Simulation summary

## β-diniobium nitride
PBE results
ΔEf: -1.0 eV per atom
expt.: formation enthalpy -255.6 kJ/mol (298.15 K, combustion bomb calorimetry)

## SnSi4Ge2C3 (space group Cm)
r2SCAN results
remark: doubtful: it includes the strain energy of another functional's geometry
ΔEf: 0.2 eV per atom

## Fe8WMoHf2 (space group P3m1)
PBEsol results
remark: doubtful
ΔEf: -0.2 eV per atom

## TaZr2C2N (space group I4/mmm)
PET-MAD-S 1.6 (machine-learned potential) results
ΔEf: -1.1 eV per atom

## ZrSnS4 (space group P2/m), sheet, 1 layer
PET-OMat-S (machine-learned potential) results
remark: doubtful: it includes the strain energy of another functional's geometry
ΔEf: -0.9 eV per atom

## WNbTa2O8 (space group Pmmm)
rSCAN results
remark: doubtful: it includes the strain energy of another functional's geometry
ΔEf: -2.6 eV per atom

## AlInGa2Sb4 (space group Pm)
PBE results
ΔEf: -0.1 eV per atom

## Li3PSe3S (space group Cm)
PBE+D4 results
ΔEf: -0.8 eV per atom

## Ti8C5 (space group R-3m)
SevenNet-l3i5 (machine-learned potential) results
ΔEf: -0.8 eV per atom

## AlGaIn3P2As3 (space group Cm)
PET-OMAD-S (machine-learned potential) results
ΔEf: -0.3 eV per atom

## Ga4AlSb5 (space group R3m)
PW91 results
remark: doubtful: it includes the strain energy of another functional's geometry
ΔEf: -0.2 eV per atom

## Sn2HgAu9 (space group C2)
PBE results
ΔEf: 0.0 eV per atom

## Ga5P2Sb3 (space group Imm2)
PET-MAD-S 1.6 (machine-learned potential) results
ΔEf: -0.3 eV per atom

## zirconium titanate (space group Pmc2_1)
r2SCAN results
remark: doubtful: it includes the strain energy of another functional's geometry
ΔEf: -3.4 eV per atom
expt.: ZrTiO4 (Pbcn): formation enthalpy -3.4964 eV/atom (298 K)

## CdHgSTe (space group P3m1)
PET-OMAD-S (machine-learned potential) results
ΔEf: -0.3 eV per atom

## ZrHf3Se2S2Te4 (space group Cm)
MACE-MPA-0 (machine-learned potential) results
remark: doubtful: it includes the strain energy of another functional's geometry
ΔEf: -1.1 eV per atom

## MgB2H8 (space group P42nm)
r2SCAN results
ΔEf: -0.2 eV per atom

## Ba4Cl5F3 (space group Pm)
RPBE+D3 results
remark: doubtful: it includes the strain energy of another functional's geometry
ΔEf: -3.1 eV per atom

## VNbC2 (space group P4/mmm)
PBEsol results
remark: doubtful: it includes the strain energy of another functional's geometry
ΔEf: -0.5 eV per atom

## CsMgCl3 (space group R-3m)
SevenNet-0 (machine-learned potential) results
ΔEf: -2.0 eV per atom

## Sn2MgO5 (space group Cmcm)
PBEsol results
remark: doubtful: it includes the strain energy of another functional's geometry
ΔEf: -2.0 eV per atom

## Ni5Co4Fe2Mn (space group Pmmm)
PET-OMat-S (machine-learned potential) results
ΔEf: 0.0 eV per atom

## β-Si3N4 (space group P63/m)
WC results
remark: doubtful: it includes the strain energy of another functional's geometry
ΔEf: -1.2 eV per atom
expt.: formation enthalpy -828 kJ/mol (powder, 298.15 K, fluorine combustion calorimetry)

## AuCoSb4 (space group P2/m)
SevenNet-0 (machine-learned potential) results
ΔEf: -0.2 eV per atom